Computed values

When matlockite-type BaFI is calculated with PBEsol, the static relative permittivity is 10. Measurements on it find a static permittivity of 8.8.

When C$_6$Cl$_8$O$_4$ (P-1) (under an applied pressure of 3 GPa) is calculated with r2SCAN+D4 (remark: doubtful), the direction-averaged hole mass m$_h$ (harmonic mean) is 3.508 m₀.

When Zr$_3$NiLiCuAl$_3$ (P-62c) (under an applied pressure of 6 GPa) is calculated with vdW-DF2, the cell volume per atom is 17 A^3/atom.

We ran DD-r2SCANH on Ge3SeTe2 (P3m1) and found that its calculated bandgap energy is 0.7 eV.

We ran WC on Sr$_2$NiTaO$_6$ (strontium nickel tantalum oxide) (Fm-3m) and found that its density of electronic states g(E) within roughly 0.2 eV on either side of the Fermi level is 0.150 states/eV per atom, its degree of spin polarisation around E$_F$ is 99.32 % and its maximum site-projected spin moment is 0.828 Bohr magnetons.

When C$_6$H$_{10}$N$_4$O (P-1) is calculated with r2SCAN+D3(BJ) (remark: doubtful), the direction-averaged hole mass m$_h$ (harmonic mean) is 4.781 m₀.

We ran rev-vdW-DF2 on SNF (P-42$_1$c) (under an applied pressure of 1 GPa) and found that its median photon energy of the optical transitions is 7.721 eV.

When Hf$_4$Zn$_2$Ga$_5$ intermetallic (P2/m) is calculated with SevenNet-l3i5 (machine-learned potential), the lowest zone-centre optic mode frequency (negative when imaginary) is 57.84 1/cm.

We ran EAM (force field) on L11 PtCu (R-3m) (uniaxial strain ε = -1.5% along [11-20]) and found that its strain energy per atom is 1.295 meV atom⁻¹ and its σ (uniaxial, tension positive) is -2.205 GPa.

We ran PBEsol on KCuZnO$_2$ (potassium copper zinc oxide) (C2/m) and found that its cell volume per atom is 15 A^3/atom.

We ran SevenNet-0 (machine-learned potential) on CuMn$_2$InS$_4$ (copper manganese indium sulfide) (I-42m) and found that its formation energy is -0.5 eV per atom.

We ran PBEsol on Y$_4$AsN$_2$Se (P2/m) and found that its bulk modulus is 118 GPa.

When AlB2-type hafnium diboride (uniaxial strain ε = +1% along [1-100]) is calculated with r2SCAN-L, the density of electronic states g(E) within roughly 0.2 eV on either side of the Fermi level is 0.105 states/eV per atom, the strain energy per atom is 1.639 meV atom⁻¹ and the σ (uniaxial, tension positive) is 5.593 GPa.

When Ti$_4$MoGa intermetallic (P4/mcc) is calculated with PBEsol, the lowest zone-centre optic mode frequency (negative when imaginary) is -47.78 1/cm.

When Na$_2$Ge$_2$Se$_5$ (P2$_1$/c) is calculated with HSE06, the cell volume per atom is 30 A^3/atom. As measured, Na2Ge2Se5 (Pna21) has a volume of 26.54 Å³/atom (293 K, diffraction).

We ran PBEsol on Ru$_2$PdNiSiGe$_3$ (Cm) and found that its density of electronic states g(E) within roughly 0.4 eV on either side of the Fermi level is 0.377 states/eV per atom.